hexagonal Mg2CaBN3 (P63/mmc), (0001) biaxial strain, ε = -0.5% | r²SCAN | lattice constant a 3.822 Å | lattice constant c 15.72 Å | density 2.363 g/cm³ | mean distance to the nearest neighbour 1.759 Å | shortest distance from Mg to its first shell of neighbours 2.024 Å | longest distance from Mg to its first shell of neighbours 2.277 Å
rhombohedral InB3P3Sb (R3m) | PET-OMAD-S (machine-learned potential) | volume 16.0 Å³/atom
rhombohedral GaAlP2 (R-3m), (0001) biaxial strain, ε = +3% | r²SCAN (remark: without LO-TO splitting) | highest zone-center phonon 456 cm-1
trigonal Ti3Zn2Ga (P-3m1), constrained to the Sc3Zn2Ga lattice | BEEF-vdW | density of states within about 0.2 eV of the Fermi level 1.092 states/eV per atom
rhombohedral Al5P2As2Sb (R3m) | B1WC | calculated smallest direct gap 1.549 eV
tetragonal BeZnS2 (P-4m2), [001] axis strained uniaxially by +1.5% | PET-OMat-S (machine-learned potential) | mean lattice thermal conductivity at 300 K 23.95 W/(m K) | lattice thermal conductivity across the c axis at 300 K 27.08 W/(m K) | lattice thermal conductivity along the c axis at 300 K 17.68 W/(m K) | mean lattice thermal conductivity at 300 K with a single isotope of each element 26.11 W/(m K)
trigonal CaScCu2Sn2 (P-3m1) | HSE | density of states within about 0.2 eV of the Fermi level 0.342 states/eV per atom | shear modulus (Hill average) 37.65 GPa | Young's modulus (Hill average) 93.68 GPa | elastic constant C11 152.3 GPa | elastic constant C12 42.75 GPa | elastic constant C13 34.32 GPa
Zn2GaAl3O8 (R-3m) | LDA (remark: doubtful) | hole mass (harmonic mean over directions) 1.322 m_e
rhombohedral Mg6SeTe5 (R3), (10-10) biaxial strain, ε = +1% | HSE (remark: without LO-TO splitting) | highest zone-center phonon 274 cm-1
orthorhombic Cu2SnTe3 (Imm2), (001) biaxial strain, ε = +1.6% | r²SCAN | calculated band gap 0.00 eV
rhombohedral SnSiGe2 (R3m), (0001) biaxial strain, ε = -1.5% | GFN1-xTB (tight binding) | energy relative to the unstrained cell 4.507 meV/atom | mean in-plane stress, positive in tension -1.870 GPa
CaO (F-43m) | r²SCAN (remark: without LO-TO splitting) | highest zone-center phonon 384 cm-1 [experiment: CaO (Fm-3m): highest zone-centre phonon 311 cm⁻¹]
AgCuAl4 (P3m1) | EAM (force field) (remark: without LO-TO splitting) | highest zone-center phonon 297 cm-1
cubic CuPdP (F-43m) | MACE-MPA-0 (machine-learned potential) | volume 14.9 Å³/atom
orthorhombic RuPtO4 (Cmmm), (001) biaxial strain, ε = -2.4% | SevenNet-0 (machine-learned potential) | lowest optical phonon at the zone centre (negative if imaginary) 106.6 cm⁻¹
CaCd5 (P6/mmm) | HSE | density of states within about 0.2 eV of the Fermi level 0.386 states/eV per atom
Ga4BAs5 (R3m) | MACE-MPA-0 (machine-learned potential) | lowest optical phonon at the zone centre (negative if imaginary) 43.98 cm⁻¹
Se2PtS6 (C2/m) | r2SCAN+D3(BJ) | formation energy -0.01 eV/atom
LaPtGe3 (I4mm) | HSE (remark: doubtful: it includes the strain energy of another functional's geometry) | formation energy -0.85 eV/atom
YZrSn2 (Pm) | r2SCAN+SOC | density of states within about 0.4 eV of the Fermi level 0.422 states/eV per atom
triclinic AgZn3InTe5 (P1) | r²SCAN | formation energy -0.47 eV/atom
rhombohedral MgHg3S2Te2 (R3m) | PET-MAD-S 1.6 (machine-learned potential) | lowest optical phonon at the zone centre (negative if imaginary) 11.52 cm⁻¹
TaAl5 (Cm) | HSE12 | density of states within about 0.2 eV of the Fermi level 0.275 states/eV per atom
trigonal NiPt3Cu8 (P-3m1) | r²SCAN | lowest optical phonon at the zone centre (negative if imaginary) 83.26 cm⁻¹
trigonal LaPbSbO6 (P312) | LMBJ | calculated band gap 3.76 eV
orthorhombic V4C3 (Cmmm) | HSE | density of states within about 0.2 eV of the Fermi level 0.418 states/eV per atom
rhombohedral Rb2ZrCl6 (rubidium hexachlorozirconate) (R-3), (11-20) biaxial strain, ε = +3.6% | vdW-DF-cx (remark: doubtful) | calculated band gap 3.36 eV
Zr2SnN (R3m) | OFR2 | volume 17.0 Å³/atom
rhombohedral BaPdAgCd (R3m) | r²SCAN | resistivity at 300 K 18.2 μΩ cm
tetragonal Sb2O2Se (I4/mmm) | MACE-MPA-0 (machine-learned potential) (remark: without LO-TO splitting) | highest zone-center phonon 385 cm-1
tetragonal LaAgZnGa2 (I-4m2) | GGA-PBEsol | calculated band gap 0.00 eV
CaYNi2 (P4/mmm) | GGA-PBEsol | formation energy -0.18 eV/atom